ZrGeO4 [Cmmm], +0.75% biaxial strain in the (001) plane; HSE06; theoretical band gap 3.10 eV
ordered In0.5Ga0.5AsO4 [Immm, orthorhombic]; HSE06; volume 10.3 Å³ per atom
Mg2SeTe [P3m1], -1% biaxial strain in the (0001) plane; PBEsol on HSE06 bands with spin–orbit coupling; electron mobility at 300 K (mean over directions) 305.0 cm²/(V s); electron mobility at 300 K (in the strained plane, on average) 301.1 cm²/(V s); electron mobility at 300 K (normal to the strained plane) 312.7 cm²/(V s); hole mobility at 300 K (mean over directions) 37.20 cm²/(V s); hole mobility at 300 K (in the strained plane, on average) 54.46 cm²/(V s); hole mobility at 300 K (normal to the strained plane) 2.691 cm²/(V s)
Y2NiAuC [P4/mmm]; HSE06 (remark: without LO-TO splitting); highest zone-center phonon frequency 704 cm⁻¹
L12 TiIr3 [Pm-3m, cubic], +2% biaxial strain in the (111) plane, other dimensions held; optB88-vdW; density of states within about 0.2 eV of the Fermi level 0.741 states/eV per atom; mean Fermi velocity 4.559 10⁵ m/s
Si3Ge2Sn [Imm2, orthorhombic]; AM05; formation energy 0.09 eV per atom
TiV4W [F-43m, cubic], +2% biaxial strain in the (001) plane, other dimensions held; GGA-PBEsol; density of states within about 0.2 eV of the Fermi level 1.609 states/eV per atom; energy relative to the unstrained cell 15.01 meV/atom; mean in-plane stress, positive in tension 8.079 GPa
InWN3 [P21/m, monoclinic]; DD-RSH-CAM; theoretical band gap 2.29 eV
Ni8Al3B [P422, tetragonal]; r²SCAN; density of states within about 0.4 eV of the Fermi level 0.675 states/eV per atom
Cu2CdSiSSe3 [Cm], -0.8% uniaxial strain along [100]; HSE06; theoretical band gap 1.71 eV
Ca2AuCuP2 [P-6m2], -0.5% biaxial strain in the (10-10) plane; r²SCAN; volume 19.6 Å³ per atom
AuInAg2 [P4/mmm, tetragonal], on the lattice of AuInSn2; N12; density of states within about 0.2 eV of the Fermi level 0.369 states/eV per atom
hexagonal close-packed Al, -0.8% uniaxial strain along [0001]; GGA-PBEsol; lowest optical phonon at the zone centre (negative if imaginary) 151.6 cm⁻¹
ordered In0.6Ga0.2Al0.2N [R3m, rhombohedral], -1.5% biaxial strain in the (10-10) plane; HSE06; volume 13.4 Å³ per atom
tetradymite-type Sb2SeTe2, +4.5% shear strain between [1-100] and [0001]; GW (G0W0 from HSE06); theoretical smallest direct gap 0.366 eV [experimental value: unstrained Sb2SeTe2 (R-3m): band gap 0.34 eV (296 K, optical transmission)]
Si2Al3 [R-3m]; HISS; density of states within about 0.2 eV of the Fermi level 0.320 states/eV per atom